Relaxed structures from a DFT study of interstitial Ni in MgAl2O4 (Fd-3m)

They can include metastable forms and reference structures, such as a clean host or a free molecule. Learned potentials proposed many of the starting structures, and made any amorphous part.

A periodic cell (Al24Mg12NiO48, charge +3, atomic moments summing to 1 μB), relaxed in r2SCAN with forces of up to 0.13 eV/Å left:
85
Lattice="-8.0847 -4.0424 4.0424 -4.0424 4.0424 8.0847 -4.0424 8.0847 -4.0424" pbc="T T T"
Al -4.049 6.087 -2
O -5.95 6.268 -1.787
Al -2.018 2.035 -0.055
O -10.026 3.934 -0.12
O -4.213 6.207 -0.05
O -5.979 8.284 -0.127
Al -8.125 4.034 0.012
Al -6.076 5.956 0.041
O -3.931 1.902 0.059
O -6.21 4.104 0.098
O -7.983 5.959 0.105
Mg -7.089 1.015 0.998
Mg -11.179 5.071 1.008
Mg -7.25 8.968 1.246
O -3.938 0.078 1.853
O -10.263 1.907 1.901
O -2.151 1.903 1.868
Al -4.059 2.011 1.922
O -7.987 4.137 1.917
O -6.21 5.96 1.909
Al -2.023 0.024 1.952
Al -6.076 4.012 2.013
Al -8.13 6.018 2.041
O -8.211 -0.122 2.079
O -5.928 2.092 2.143
O -12.252 3.936 2.145
O -4.183 3.918 2.101
O -10.04 6.147 2.143
O -8.321 7.896 2.225
Mg -5.07 -1.028 2.98
Mg -9.16 3.042 3.002
Mg -5.066 7.071 3.033
O -8.204 -1.92 3.871
O -10.022 -0.116 3.88
O -3.874 2.122 3.877
O -5.936 3.868 3.924
O -10.21 7.96 3.935
Al -8.128 -0.021 3.993
Al -6.189 1.999 3.991
Al -12.131 4.029 4.04
Al -4.069 4.056 3.994
Al -10.076 6.041 4.031
O -8.234 6.168 3.968
O -6.163 0.115 4.094
O -8.028 1.916 4.089
O -10.269 4.182 4.136
O -12.191 6.002 4.136
Al -8.133 8.076 4.084
O -6.224 8.204 4.122
O -8.042 9.989 4.14
Mg -11.11 0.98 5.048
Mg -7.074 5.024 5.033
Mg -11.022 9.233 5.224
O -7.972 0.135 5.86
O -6.156 1.904 5.873
O -3.934 4.14 5.893
O -12.051 4.17 5.943
O -10.277 5.961 5.912
O -8.044 8.22 5.949
Al -6.101 -0.023 5.981
Al -8.108 2.04 5.969
Al -10.129 4.044 6.044
Al -6.088 8.076 6.037
Al -12.146 6.043 6.12
O -14.081 6.172 6.114
O -5.964 6.167 6.118
O -12.269 7.975 6.088
O -10.012 2.141 6.154
O -8.202 3.908 6.154
Mg -5.072 3.043 7.021
Mg -9.114 7.043 7.048
Mg -8.27 -0.168 7.684
Ni -10.028 -1.924 7.841
O -8.209 1.975 7.934
Al -10.134 2.103 8.041
O -9.984 3.949 7.952
Al -8.08 4.052 8.042
O -12.283 6.18 7.969
O -10.182 -0.048 8.144
O -11.991 1.878 8.136
Al -14.199 6.063 8.107
O -6.183 4.135 8.156
O -10.212 1.878 9.911
Al -10.152 0.016 10.146
Al -12.147 2.018 10.065

A periodic cell (Al24Mg12NiO48, charge +1, atomic moments summing to 1 μB), relaxed in r2SCAN with forces of up to 0.11 eV/Å left:
85
Lattice="-8.0847 -4.0424 4.0424 -4.0424 4.0424 8.0847 -4.0424 8.0847 -4.0424" pbc="T T T"
Al -4.109 6.114 -2.092
O -6.019 6.224 -1.958
O -4.314 6.284 -0.218
O -10.018 3.935 -0.14
O -6.007 8.055 -0.138
Al -2.043 2.011 -0.042
Al -8.113 4.057 -0.015
Al -6.136 6.095 -0.024
O -3.951 1.924 0.114
O -6.221 4.179 0.089
O -8.023 5.973 0.091
Mg -7.111 1.014 0.978
Mg -11.113 5.063 0.979
Mg -7.128 9.107 1.023
O -3.958 0.142 1.908
O -10.247 1.937 1.875
O -2.163 2.064 1.916
O -8.004 4.173 1.892
O -6.219 5.972 1.887
Al -2.056 0.032 2.019
Al -4.149 2.003 2.024
Al -6.098 4.064 1.999
Al -8.114 6.075 2.01
Al -10.123 8.072 2.03
O -8.212 -0.11 2.106
O -6.022 2.121 2.128
O -12.284 4.014 2.099
O -10.035 6.178 2.144
O -8.23 7.979 2.131
O -4.233 3.896 2.17
Mg -5.086 -1.003 3.01
Mg -9.084 3.037 3.009
Mg -5.063 7.047 2.999
O -8.215 -1.919 3.904
O -9.969 -0.1 3.947
O -4.222 2.119 3.945
O -6.02 3.93 3.945
O -8.207 6.188 3.925
O -10.03 7.971 3.933
Al -8.074 -0.012 4.006
Al -6.108 2.017 4.041
Al -12.16 4.068 4.041
Al -8.103 8.094 4.028
Al -4.146 4.03 4.067
Al -10.075 6.057 4.074
O -6.187 8.202 4.119
O -8.003 10.011 4.116
O -6.211 0.088 4.167
O -7.981 1.897 4.157
O -10.202 4.154 4.158
O -11.948 5.906 4.237
Ni -10.784 1.642 4.376
Mg -11.14 9.101 5.047
Mg -7.118 5.071 5.052
Mg -10.46 0.127 5.944
O -3.945 4.139 5.93
O -7.989 8.229 5.933
O -8.089 0.091 5.962
O -6.208 1.886 5.97
O -12.009 4.136 5.964
O -10.189 5.956 5.994
Al -6.082 8.102 6.016
Al -8.073 2.04 6.069
Al -10.111 4.058 6.064
Al -12.11 6.051 6.102
O -14.046 6.178 6.141
O -12.264 7.969 6.142
O -9.974 2.096 6.155
O -8.204 3.931 6.179
O -5.982 6.19 6.162
Mg -5.092 3.046 7.065
Mg -9.087 7.133 7.098
Mg -8.934 -1.162 7.205
O -8.219 2.139 7.977
O -10.019 3.921 7.97
O -12.264 6.187 7.966
O -10.237 0.087 8.052
Al -10.124 2.046 8.1
Al -8.108 4.056 8.078
Al -14.171 6.071 8.055
O -12.034 1.896 8.189
O -6.194 4.187 8.201
O -10.228 1.884 9.968
Al -10.121 -0.016 10.093
Al -12.149 2.022 10.088

A periodic cell (Al24Mg12NiO48, charge +1, atomic moments summing to 1 μB), relaxed in r2SCAN with forces of up to 0.13 eV/Å left:
85
Lattice="-8.0847 -4.0424 4.0424 -4.0424 4.0424 8.0847 -4.0424 8.0847 -4.0424" pbc="T T T"
Al -4.082 5.99 -2.051
Al -2.029 4.051 -2.023
O -5.944 6.182 -1.94
Al -8.052 4.029 -0.051
O -4.166 6.162 -0.131
O -5.944 7.975 -0.137
Al -2.055 2.054 -0.003
O -10.021 3.917 0.007
Al -6.057 6.051 -0.022
O -3.934 1.908 0.129
O -6.163 4.139 0.081
O -7.96 5.945 0.072
Mg -11.265 5.196 0.87
Mg -7.099 1.044 1.033
Mg -7.087 9.07 1.009
O -10.274 1.853 1.848
O -7.965 4.161 1.839
O -3.919 0.114 1.922
O -2.111 1.905 1.914
O -6.167 5.94 1.887
Al -2.019 0.005 2.009
Al -4.033 2.023 2.032
Al -6.035 4.029 1.999
Al -8.06 6.064 1.978
O -8.214 -0.091 2.11
O -5.94 2.131 2.145
O -12.107 3.916 2.116
O -4.139 3.938 2.139
O -10.006 6.023 2.119
O -8.221 7.922 2.11
Mg -9.908 3.669 2.187
Mg -5.046 -1.012 3.012
Mg -5.054 7.041 3.031
Ni -8.358 3.609 3.8
O -8.268 -1.839 3.872
O -10.032 -0.089 3.925
O -4.145 2.128 3.944
O -5.968 3.921 3.938
O -8.214 6.095 3.909
O -10.015 7.92 3.912
Al -8.124 0.028 4.023
Al -8.103 8.042 4.024
Al -6.038 1.975 4.061
Al -12.159 4.018 4.074
Al -4.04 4.039 4.052
Al -10.135 6.06 4.067
O -6.206 8.144 4.118
O -8.01 9.946 4.117
O -6.173 0.059 4.16
O -7.924 1.839 4.229
O -10.246 4.14 4.164
O -12.033 5.929 4.164
Mg -11.113 9.07 5.05
Mg -11.101 1.044 5.051
Mg -7.031 5.084 5.127
O -8.009 8.146 5.923
O -7.973 0.057 5.973
O -6.159 1.873 5.98
O -12.034 4.132 5.962
O -3.949 4.16 5.979
O -10.23 5.935 5.961
Al -6.083 -0.029 6.052
Al -8.072 1.985 6.112
Al -10.117 4.03 6.114
Al -12.147 6.043 6.066
O -9.984 2.135 6.205
O -8.182 3.935 6.236
O -14.069 6.176 6.176
O -5.965 6.208 6.176
O -12.269 7.968 6.172
Mg -9.115 -1.014 7.102
Mg -5.071 3.021 7.076
Mg -9.091 7.04 7.078
O -8.198 2.119 8.01
O -10.008 3.932 8.014
Al -14.18 5.983 8.04
O -12.261 6.165 7.954
Al -10.11 2.018 8.109
Al -8.088 4.037 8.117
O -10.226 0.108 8.216
O -12.025 1.902 8.202
O -6.152 4.167 8.207
O -10.235 1.898 10.027
Al -10.135 -0.001 10.111
Al -12.148 2.052 10.082

A periodic cell (Al24Mg12NiO48, charge -1, atomic moments summing to 0.7 μB), relaxed in r2SCAN with forces of up to 0.23 eV/Å left:
85
Lattice="-8.0847 -4.0424 4.0424 -4.0424 4.0424 8.0847 -4.0424 8.0847 -4.0424" pbc="T T T"
Al -4.051 6.066 -2.047
Al -6.097 8.069 -1.97
O -5.957 6.165 -1.914
O -10.035 3.946 -0.173
Al -8.117 4.042 -0.06
Al -6.099 6.012 -0.057
O -4.155 6.168 -0.099
O -5.952 7.95 -0.067
O -6.213 4.112 0.04
O -8.027 5.938 0.044
O -3.976 1.896 0.191
Al -2.069 2.025 0.18
Mg -7.195 0.943 0.973
Mg -7.102 9.126 0.999
Mg -11.085 5.009 1.06
O -8.036 4.129 1.848
O -6.259 5.869 1.791
O -10.233 1.906 1.89
O -3.96 0.093 1.958
O -2.174 1.884 2.022
Al -6.126 3.984 1.969
Al -8.121 6.055 1.971
O -8.244 7.969 2.042
Al -4.126 1.985 2.053
O -6.042 2.081 2.128
O -4.237 3.835 2.051
O -12.252 3.922 2.139
O -10.006 6.187 2.117
Al -10.154 0.041 2.301
O -8.177 0.042 2.406
Mg -5.118 7.124 2.564
Mg -5.129 -0.992 3.036
Mg -9.072 2.999 3.029
O -6.262 8.318 3.664
O -4.197 2.156 3.937
O -5.994 3.937 3.887
O -8.189 6.192 3.884
O -9.965 8.003 3.922
Al -6.09 2.044 4.049
Al -12.086 4.068 3.995
Al -4.092 4.108 3.954
Al -10.077 6.09 4.013
Al -8.052 8.098 3.969
O -8.204 -1.897 4.104
O -10.036 -0.07 4.146
O -10.176 4.186 4.087
O -11.985 5.991 4.089
O -8.005 10.039 4.141
Al -8.095 0.058 4.195
O -6.186 0.134 4.207
O -7.962 1.965 4.222
Mg -6.965 5.186 5.034
Mg -11.115 9.122 5.011
Mg -11.187 1.089 5.234
O -11.942 4.233 5.841
O -3.967 4.204 5.914
O -10.186 6.002 5.907
O -7.95 8.205 5.937
O -7.953 0.166 6.04
O -6.157 1.953 5.977
Al -10.046 4.102 6.018
Al -12.114 6.108 6
O -14.031 6.262 6.049
Al -6.055 0.033 6.076
Al -8.044 2.11 6.088
O -9.892 2.224 6.096
O -12.248 8.012 6.112
O -8.131 4.027 6.177
O -6.08 6.13 6.486
Mg -9.107 -0.982 7.082
Mg -5.073 3.096 7.081
Mg -9.059 7.054 7.075
O -11.943 1.848 7.564
O -9.985 3.981 7.94
O -12.263 6.204 7.903
Al -10.166 2.081 8.004
O -8.208 2.18 7.982
Al -14.165 6.065 7.997
O -10.236 0.151 8.147
Al -8.094 4.067 8.099
O -6.184 4.138 8.288
Ni -13.066 3.113 8.735
Al -10.117 0.035 10.024
O -10.277 1.94 9.964
Al -12.139 1.994 10.359

A periodic cell (Al24Mg12NiO48, charge -1, atomic moments summing to 0.7 μB), relaxed in r2SCAN with forces of up to 0.17 eV/Å left:
85
Lattice="-8.0847 -4.0424 4.0424 -4.0424 4.0424 8.0847 -4.0424 8.0847 -4.0424" pbc="T T T"
Al -4.054 6.075 -2.038
Al -6.041 8.126 -1.986
O -5.947 6.189 -1.895
O -4.157 6.196 -0.128
O -5.923 8.009 -0.103
Al -2.008 2.038 0.018
O -9.987 3.933 -0.049
Al -8.046 4.066 -0.008
Al -6.029 6.09 -0.006
O -6.132 4.178 0.079
O -7.928 5.982 0.082
O -3.912 1.93 0.154
Mg -7.047 9.142 0.989
Mg -7.087 1.041 1.1
Mg -11.118 5.08 1.055
O -10.251 1.865 1.848
O -7.896 4.213 1.848
O -2.113 1.968 1.945
O -6.131 5.989 1.896
O -3.904 0.158 1.978
Al -4.005 2.081 2.041
Al -6.008 4.082 2.001
Al -8.04 6.102 1.993
O -9.931 6.259 2.025
O -8.218 -0.156 2.088
O -5.889 2.182 2.084
O -12.281 3.933 2.082
O -4.118 3.985 2.139
O -8.142 8.009 2.105
Mg -9.096 3.071 2.733
Mg -5.028 -1.009 3.029
Mg -5.028 7.072 3.048
O -10.314 4.31 3.67
O -7.917 1.865 3.821
O -8.19 -1.892 3.946
O -10 -0.118 3.913
O -4.157 2.163 3.94
O -5.942 3.957 3.916
Al -10.113 6.09 3.95
O -8.19 6.195 3.901
O -9.98 7.991 3.894
Al -8.076 0.03 4.006
Al -6.08 2.05 3.994
Al -12.09 4.076 3.993
Al -8.078 8.089 4.02
O -6.131 0.141 4.094
Al -4.043 4.053 4.072
O -12.05 6.048 4.149
O -6.179 8.18 4.134
O -7.993 9.992 4.13
Ni -9.301 2.924 4.916
Mg -11.046 1.089 5.046
Mg -7.152 4.985 5.051
Mg -11.036 9.024 5.145
O -7.867 0.099 5.923
O -6.146 1.903 5.936
O -10.231 6.033 5.947
O -7.989 8.194 5.932
Al -5.996 0.016 5.986
O -12.064 4.244 5.966
O -3.973 4.164 6.01
Al -12.175 6.129 6.035
Al -6.079 8.054 6.052
O -14.057 6.188 6.217
O -5.991 6.152 6.17
O -12.257 7.993 6.213
Al -14.195 8.084 6.151
Al -10.235 4.25 6.321
Al -7.968 1.943 6.372
O -7.912 3.897 6.434
O -9.851 1.633 6.459
Mg -9.121 -0.872 7.057
Mg -5.101 3.057 7.105
Mg -9.042 7.085 7.098
O -12.223 6.183 7.997
O -9.99 3.915 8.085
Al -14.158 6.043 8.079
O -12.005 1.904 8.232
Al -10.086 1.95 8.204
O -8.139 2.116 8.204
Al -8.021 4.052 8.205
O -6.122 4.189 8.29
O -10.241 0.035 8.354
O -10.24 1.898 10.072
Al -12.167 2.012 10.13

A periodic cell (Al24Mg12NiO48, charge +3, atomic moments summing to 1 μB), relaxed in r2SCAN with forces of up to 0.13 eV/Å left:
85
Lattice="-8.0847 -4.0424 4.0424 -4.0424 4.0424 8.0847 -4.0424 8.0847 -4.0424" pbc="T T T"
Al -4.057 6.044 -2.042
O -5.947 6.175 -1.925
O -9.978 3.899 -0.126
Al -6.092 6.044 -0.055
O -4.141 6.186 -0.11
O -5.934 7.953 -0.1
Al -1.993 2.028 -0.021
Al -8.094 4.108 -0.041
O -3.883 1.934 0.087
O -6.204 4.137 0.074
O -8.034 5.95 0.092
Mg -11.112 5.06 0.957
Mg -7.066 9.075 1.003
Mg -7.697 1.868 1.838
O -6.289 5.86 1.825
O -3.888 0.122 1.893
O -10.14 1.9 1.893
O -2.087 1.921 1.886
O -8.003 3.972 1.882
O -8.153 -0.051 1.952
Al -2.012 0.004 1.978
Al -4.005 2.017 1.985
Al -6.001 4.037 1.986
Al -8.15 6.045 1.995
O -5.873 2.166 2.144
O -12.214 3.916 2.08
O -4.108 3.978 2.125
O -10.025 6.142 2.145
O -8.196 7.956 2.129
Mg -5.28 6.906 2.895
Mg -5.068 -0.961 2.978
Mg -9.286 3.149 3.154
O -8.148 -1.856 3.881
O -9.92 -0.082 3.882
O -4.104 2.118 3.919
Al -12.167 4.048 3.921
O -5.89 3.984 3.912
O -8.206 6.135 3.912
O -10.013 7.966 3.921
O -7.95 1.924 3.979
Al -4.003 3.963 4.013
Al -8.12 8.061 4.03
Al -8.051 0.001 4.115
Al -5.985 2.034 4.051
Al -10.137 6.085 4.063
O -6.12 8.173 4.127
O -7.976 9.971 4.137
O -6.169 0.124 4.151
O -10.344 4.181 4.246
O -12.079 5.914 4.186
Mg -11.065 1.015 5.028
Mg -7.04 5.06 5.053
Mg -11.109 9.097 5.053
O -6.169 1.935 5.916
O -3.928 4.185 5.89
O -7.971 8.185 5.936
O -7.97 0.149 5.957
O -10.238 5.966 5.952
Al -12.129 6.092 6.044
Al -6.059 0.006 6.06
Al -8.051 2.049 6.073
O -9.945 2.149 6.14
Al -10.044 4.064 6.083
O -5.903 6.199 6.145
Al -6.113 8.062 6.06
O -8.169 3.948 6.151
O -14.035 6.171 6.167
O -12.232 7.952 6.18
O -11.997 4.156 6.273
Mg -5.039 3.041 7.045
Mg -9.093 -0.998 7.069
Mg -9.106 7.05 7.082
O -8.151 2.155 7.969
O -9.966 3.933 7.964
O -12.239 6.033 8.011
Al -14.213 6.07 8.044
Al -10.014 2.024 8.071
Al -8.043 4.075 8.086
O -10.228 0.154 8.161
O -11.972 2.18 8.177
Ni -11.893 4.143 8.173
O -6.133 4.172 8.163
O -10.199 1.903 9.975
Al -10.098 0.008 10.082
Al -12.09 2.012 10.107

A periodic cell (Al24Mg12NiO48, charge +1, atomic moments summing to 0.9 μB), relaxed in r2SCAN with forces of up to 0.16 eV/Å left:
85
Lattice="-8.0847 -4.0424 4.0424 -4.0424 4.0424 8.0847 -4.0424 8.0847 -4.0424" pbc="T T T"
Al -4.082 6.064 -2.033
O -5.963 6.185 -1.927
Al -2.089 2.04 -0.062
O -9.97 3.931 -0.148
Al -8.061 4.048 -0.065
O -4.169 6.176 -0.121
O -5.957 7.988 -0.128
Al -6.068 6.075 -0.017
O -3.963 1.922 0.08
O -6.184 4.148 0.104
O -7.962 5.954 0.115
Mg -7.042 1.021 0.955
Mg -7.07 9.113 0.981
Mg -10.339 4.193 1.724
O -3.944 0.113 1.893
O -2.153 1.932 1.87
O -10.192 2.07 1.898
O -8.073 4.137 1.903
O -6.168 5.933 1.909
Al -2.019 0.028 1.985
Al -4.05 2.018 1.997
Al -6.053 4.028 2.003
Al -8.02 6.089 2.031
Al -10.022 8.164 2.048
O -8.194 -0.045 2.086
O -5.97 2.133 2.125
O -12.232 3.93 2.125
O -4.161 3.928 2.105
O -8.152 7.986 2.132
O -9.891 6.132 2.229
Mg -5.053 -1.035 3.019
Mg -5.052 7.092 3.008
Mg -8.926 2.904 3.18
O -8.367 -1.903 3.742
O -9.998 -0.039 3.892
O -4.138 2.142 3.905
O -5.968 3.92 3.904
O -8.148 6.202 3.945
O -9.954 7.993 3.943
Al -8.087 0.034 3.967
Al -12.154 4.045 4.039
Al -4.034 4.046 4.006
O -10.192 4.135 4.039
Al -8.05 8.107 4.045
Al -6.005 2.017 4.053
O -11.985 5.953 4.147
Al -10.063 6.095 4.088
O -6.143 8.242 4.146
O -7.951 10.011 4.144
O -6.114 0.12 4.16
O -7.885 1.853 4.228
Mg -11.135 1.018 5.047
Mg -7.061 5.044 5.04
Mg -11.109 9.111 5.028
Ni -7.332 -1.93 5.178
O -11.989 4.143 5.919
O -3.938 4.164 5.893
O -10.186 5.933 5.935
O -7.905 0.044 5.968
O -6.122 1.933 5.987
Al -10.089 4.02 6.042
Al -12.115 6.071 6.032
O -7.949 8.24 5.953
Al -8.041 2.013 6.094
O -9.964 2.116 6.133
O -8.189 3.918 6.136
O -14.024 6.184 6.13
O -6.001 6.231 6.092
O -12.223 7.986 6.135
Mg -9.091 7.097 7.046
Mg -9.109 -1.037 7.077
Mg -5.003 3.103 7.1
O -9.99 3.922 7.936
O -12.217 6.176 7.927
O -8.191 2.128 7.957
Al -14.13 6.064 8.008
O -12.016 1.919 8.138
Al -10.1 2.019 8.056
Al -8.093 4.042 8.069
O -10.21 0.121 8.165
O -6.209 4.165 8.167
O -10.234 1.932 9.958
Al -12.156 2.03 10.017
Al -10.116 0.029 10.085
Al -14.14 4.072 10.08

A periodic cell (Al24Mg12NiO48, charge -1, atomic moments summing to 0.7 μB), relaxed in r2SCAN with forces of up to 0.23 eV/Å left:
85
Lattice="-8.0847 -4.0424 4.0424 -4.0424 4.0424 8.0847 -4.0424 8.0847 -4.0424" pbc="T T T"
Al -6.047 8.051 -2.053
Al -3.994 6.072 -2.016
O -5.928 6.156 -1.954
O -9.973 3.973 -0.074
O -4.117 6.19 -0.122
O -5.967 7.933 -0.145
Al -2.008 2.025 -0.02
Al -8.037 4.043 -0.003
Al -6.015 6.049 -0.047
O -3.931 1.905 0.068
O -6.097 4.153 0.058
O -7.912 5.946 0.115
Mg -7.062 1.039 1.016
Mg -6.96 9.116 0.997
Mg -11.084 5.144 1.101
O -3.924 0.09 1.89
O -2.159 1.858 1.862
O -10.154 1.96 1.915
O -7.804 4.077 1.88
O -6.067 5.935 1.872
Al -10.032 0.031 2.036
Al -4.019 1.993 1.988
Al -5.953 4.037 1.959
Al -7.934 5.992 2.038
O -8.15 -0.09 2.148
O -5.885 2.135 2.096
O -12.225 3.929 2.12
O -4.064 3.918 2.122
O -9.693 5.772 2.247
O -8.064 7.964 2.157
Mg -5.003 -1.031 3.031
Mg -9.07 3.131 2.997
Mg -5.032 7.06 3.054
Ni -11.196 7.261 3.092
O -8.171 -1.895 3.937
O -10.007 -0.116 3.884
O -4.101 2.123 3.927
O -5.88 3.944 3.886
Al -6.063 2.083 3.971
Al -12.136 4.066 4.041
O -7.924 6.12 3.976
Al -8.108 0.024 4.06
O -6.138 0.165 4.091
O -7.947 1.975 4.105
Al -4.018 4.054 4.066
Al -9.764 5.938 4.148
Al -7.949 8.064 4.12
O -10.212 4.121 4.224
O -12.278 5.914 4.207
O -6.082 8.227 4.178
O -7.921 9.987 4.169
O -9.706 7.829 4.405
Mg -11.058 1.027 5.03
Mg -11.101 9.03 4.977
Mg -6.937 4.958 5.132
O -8.402 0.243 5.843
Al -5.776 0.205 5.879
O -6.133 2.014 5.882
O -12.056 4.153 5.972
O -3.93 4.166 5.984
O -10.212 5.875 5.994
Al -12.136 6.075 6.05
O -7.826 8.226 6.02
Al -8.129 2.027 6.058
Al -10.158 4.022 6.118
Al -14.136 8.107 6.111
O -10.067 2.185 6.22
O -8.206 3.931 6.171
O -14.055 6.211 6.229
O -5.897 6.175 6.18
O -12.229 7.991 6.197
Mg -9.061 7.093 6.978
Mg -9.345 -0.995 7.054
Mg -5 3.031 7.114
O -8.196 2.16 7.977
O -9.999 3.938 8.013
O -12.207 6.19 7.968
Al -10.099 2.036 8.115
Al -8.084 4.043 8.073
Al -14.106 6.106 8.112
O -12.01 1.924 8.231
O -6.167 4.146 8.163
O -10.247 0.146 8.258
O -10.201 1.925 10.025
Al -12.095 2.034 10.134

A periodic cell (Al52Mg26NiO104, charge +2, atomic moments summing to 2 μB), relaxed in r2SCAN:
183
Lattice="12.1271 4.0424 0 4.0424 0 12.1271 0 -12.1271 4.0424" pbc="T T T"
Mg 9.089 1.018 1.018
O 1.915 -2.125 1.923
O 10.01 -2.132 1.928
O 4.153 0.115 1.906
O 12.252 0.117 1.937
Al 2.027 -4.037 2.034
Al 8.095 -2.009 2.023
Al 6.074 0.002 2.013
Al 12.133 2.027 2.027
O 3.935 -4.154 2.134
O 6.186 -1.898 2.124
O 7.983 -0.098 2.133
O 10.218 2.124 2.138
Mg 7.074 -5.053 3.004
Mg 3.03 -0.995 3.025
Mg 11.124 -1.009 3.039
O 6.164 -8.218 3.914
O 7.99 -1.893 3.928
O 6.184 -0.09 3.926
O 12.013 2.14 3.937
Al 8.069 -8.11 4.017
Al 2.034 -6.054 4.046
Al 10.076 -6.101 3.998
O 12.009 -5.959 3.954
O 3.932 -5.947 3.962
O 2.144 -4.154 3.965
O 10.22 -4.168 3.958
Al 12.117 -4.061 4.033
Al 4.076 -4.011 4.003
Al 6.084 -1.996 4.023
Al 8.091 0.01 4.039
Al 10.105 2.025 4.049
O 4.147 -10.216 4.148
O 9.977 -8.014 4.118
O 8.16 -6.201 4.118
O 5.988 -3.91 4.123
O 4.173 -2.097 4.123
O 1.881 0.123 4.142
O 1.902 -7.971 4.184
O 12.247 -2.146 4.186
O 10.011 0.113 4.165
O 8.204 1.92 4.161
Mg 1.024 -11.133 5.045
Mg 5.063 -7.1 5.038
Mg 9.089 -3.019 5.041
Mg 5.064 1.011 5.053
Mg 13.125 1.017 5.05
O 5.948 -10.215 5.947
O 8.157 -8.01 5.93
O 9.911 -6.26 5.871
O 4.233 -3.85 5.877
O 5.99 -2.099 5.934
Al 2.047 -8.115 6.037
Al 10.073 -8.133 6.033
Al 8.036 -6.103 6.024
Al 6.108 -4.007 6.025
Al 4.076 -1.975 6.029
Al 12.101 -2.001 6.038
O 8.205 0.116 5.961
O 10.004 1.915 5.963
Al 4.053 -10.12 6.053
O 1.913 -6.178 6.06
O 12.233 -3.944 6.055
Al 10.1 0.01 6.063
Al 14.143 4.039 6.064
O 2.128 -9.995 6.192
O 3.924 -8.193 6.196
O 12.003 -8.171 6.179
O 6.141 -5.941 6.168
O 8.002 -4.171 6.169
O 2.142 -1.925 6.166
O 10.222 -1.918 6.192
O 3.924 -0.096 6.162
O 12.025 -0.123 6.197
Mg 10.972 -5.206 6.9
Mg 3.173 -4.922 6.893
Mg 7.065 -9.11 7.081
Mg 7.087 -0.999 7.08
O 3.923 -9.982 7.987
O 2.083 -8.163 7.993
O 10.21 -8.173 7.964
O 7.983 -5.956 7.952
O 6.158 -4.153 7.952
O 12.052 -1.967 7.992
O 3.935 -1.925 7.952
O 10.232 -0.126 7.988
Al 2.043 -10.135 8.099
Al 4.082 -8.103 8.098
Al 12.106 -8.097 8.078
Al 6.066 -6.047 8.073
Al 8.069 -4.061 8.075
Al 10.078 -2.006 8.097
Al 4.042 0.01 8.08
Al 12.113 0.033 8.097
Al 14.171 2.024 8.07
O 5.944 -7.942 8.179
O 4.013 -6.159 8.193
O 12.22 -6.059 8.195
O 10.112 -3.955 8.19
O 8.207 -2.166 8.178
O 14.057 -0.04 8.189
O 5.949 0.112 8.188
O 12.273 1.893 8.171
Ni 12.246 -3.93 8.355
Mg 13.975 -2.198 8.462
Mg 9.085 -7.077 9.103
Mg 5.059 -3.023 9.096
Mg 9.085 1.013 9.091
O 4.16 -7.956 9.991
O 12.222 -7.965 9.978
O 5.946 -6.151 9.968
O 14.025 -6.178 9.992
O 8.203 -3.954 9.969
O 9.991 -2.15 9.989
O 4.15 0.107 9.988
O 12.257 0.107 9.986
O 14.06 1.891 9.962
Al 8.084 -10.099 10.112
Al 6.068 -8.08 10.112
Al 8.081 -2.026 10.109
Al 6.065 -0.002 10.1
Al 12.129 2.017 10.099
O 6.171 -9.984 10.206
O 7.965 -8.187 10.216
Al 12.114 -6.091 10.17
Al 4.08 -6.042 10.181
O 10.201 -5.967 10.238
O 11.988 -4.183 10.235
O 3.958 -4.132 10.244
Al 10.079 -4.057 10.168
O 6.182 -1.917 10.211
O 7.977 -0.12 10.201
Al 14.172 0.03 10.179
O 10.22 2.118 10.194
O 14.302 -1.874 10.277
Mg 3.015 -9.074 11.1
Mg 11.118 -9.091 11.125
Mg 7.073 -5.049 11.123
Mg 11.137 -1.031 11.102
Mg 15.171 3.015 11.105
O 7.967 -9.994 12.015
O 6.166 -8.186 12.013
O 14.255 -8.2 12.006
O 12.015 -5.954 12.041
O 10.217 -4.153 12.041
O 7.981 -1.92 12.011
O 6.182 -0.115 12.01
O 12.018 2.111 11.997
Al 6.055 -10.1 12.121
Al 8.077 -8.084 12.131
Al 10.094 -6.07 12.149
O 3.958 -5.941 12.055
Al 12.146 -4.025 12.141
Al 6.072 -2.021 12.132
Al 14.154 -2.022 12.148
O 14.277 -0.093 12.053
Al 8.092 -0.007 12.117
Al 10.107 2.005 12.11
O 4.143 -10.208 12.229
O 9.988 -7.979 12.238
O 8.183 -6.173 12.245
Al 4.06 -4.03 12.159
O 12.25 -2.124 12.248
O 10 0.103 12.224
O 5.965 -3.929 12.253
O 14.05 -3.928 12.251
O 4.162 -2.123 12.252
Mg 13.145 -7.081 13.143
Mg 5.063 -7.081 13.159
Mg 9.1 -3.02 13.151
O 5.947 -10.216 14.037
O 8.183 -7.977 14.043
O 9.984 -6.185 14.045
O 12.25 -3.925 14.046
Al 4.043 -10.11 14.143
Al 10.099 -8.098 14.141
O 12.016 -8.214 14.235
Al 8.082 -6.07 14.155
Al 14.152 -4.039 14.153
O 3.938 -8.198 14.276
O 6.173 -5.954 14.283
O 14.262 -5.954 14.254
Mg 7.066 -9.1 15.157
